First-principles data

Compound, Space group, Theory, Remark, Result, experiment
lutetium scandate, "P6_3/mmc, #194", DFT-PBEsol, -, C13 112.2 GPa; C33 236.9 GPa; C44 82.38 GPa; isotropic Poisson ratio (VRH) 0.311; polycrystalline longitudinal sound velocity 6.230 km/s; aggregate shear-wave velocity V_S 3.263 km/s, -
intermetallic Zr2CrZn, "P4/mmm, #123", DFT-PBEsol, -, C13 99.29 GPa; C33 156.8 GPa; C44 20.89 GPa; isotropic Poisson ratio (VRH) 0.382; polycrystalline longitudinal sound velocity 4.860 km/s; aggregate shear-wave velocity V_S 2.125 km/s, -
intermetallic Hf2CrIr, "P4/mmm, #123", DFT-PBEsol, -, C13 136.7 GPa; C33 308.1 GPa; C44 85.57 GPa; largest single-site spin moment (m_max) 1.012 Bohr magnetons; isotropic Poisson ratio (VRH) 0.336; polycrystalline longitudinal sound velocity 4.254 km/s, -
Na5HCl4, "R-3m, #166", DFT-PBEsol, -, C13 15.87 GPa; C33 41.36 GPa; C44 16.86 GPa; isotropic Poisson ratio (VRH) 0.264; polycrystalline longitudinal sound velocity 4.539 km/s; aggregate shear-wave velocity V_S 2.570 km/s, -
intermetallic Ti2NbIn, "P4/mmm, #123", DFT-PBEsol, -, C13 89.29 GPa; C33 167.2 GPa; C44 70.46 GPa; isotropic Poisson ratio (VRH) 0.304; polycrystalline longitudinal sound velocity 5.226 km/s; aggregate shear-wave velocity V_S 2.773 km/s, -
intermetallic Hf2RuRh, "P4/mmm, #123", BLYP, -, C13 155.0 GPa; C33 211.3 GPa; C44 54.27 GPa; isotropic Poisson ratio (VRH) 0.374; polycrystalline longitudinal sound velocity 4.309 km/s; aggregate shear-wave velocity V_S 1.930 km/s, -
GdZnSn2, P4/nmm, DFT-PBEsol, -, C13 46.19 GPa; C33 92.70 GPa; C44 40.32 GPa; largest single-site spin moment (m_max) 7.017 Bohr magnetons; isotropic Poisson ratio (VRH) 0.256; polycrystalline longitudinal sound velocity 3.773 km/s, -
intermetallic Zr2Sn, "I4/mmm, #139", DFT-PBEsol, -, C13 82.92 GPa; C33 141.2 GPa; C44 73.54 GPa; isotropic Poisson ratio (VRH) 0.315, -
zirconium tantalum cobalt silicide (ZrTaCoSi2), "I-4m2, #119", DFT-r2SCAN, -, C13 121.5 GPa; C33 303.6 GPa; C44 55.80 GPa; largest single-site spin moment (m_max) 1.533 Bohr magnetons; isotropic Poisson ratio (VRH) 0.329; polycrystalline longitudinal sound velocity 5.575 km/s, -
yttrium hafnium phosphide (YHfP2), "R-3m, #166", DFT-PBEsol, -, C13 86.29 GPa; C33 191.6 GPa; C44 105.6 GPa; isotropic Poisson ratio (VRH) 0.239; polycrystalline longitudinal sound velocity 5.623 km/s; aggregate shear-wave velocity V_S 3.292 km/s, -
intermetallic Co2FeAl, "I4/mmm, #139", DFT-PBEsol, -, C13 166.2 GPa; C33 295.2 GPa; C44 155.7 GPa; largest single-site spin moment (m_max) 2.736 Bohr magnetons; isotropic Poisson ratio (VRH) 0.277; polycrystalline longitudinal sound velocity 6.888 km/s, "CoFe0.5Al0.5 (Pm-3m): ordered moment 2.68 μB (film, 10 nm, for Fe, 300 K, XMCD sum rules)"
Cr2SbTe6, P-31m, DFT-r2SCAN, not the ground state, C13 24.18 GPa; C33 33.27 GPa; C44 6.61 GPa; largest single-site spin moment (m_max) 3.109 Bohr magnetons; isotropic Poisson ratio (VRH) 0.341; polycrystalline longitudinal sound velocity 2.802 km/s, -